{"compound": "alpha-PbO2-type germanium(IV) oxide", "method": "GGA-PBEsol", "static dielectric constant κ": 14.1, "measured": "GeO2 (P42/mnm): static permittivity 14.5 (single crystal, in the basal plane, infrared reflectance)"}
{"compound": "lutetium orthoaluminate", "space_group": "Cm", "method": "mBJ", "theoretical minimum direct band gap [eV]": 5.794}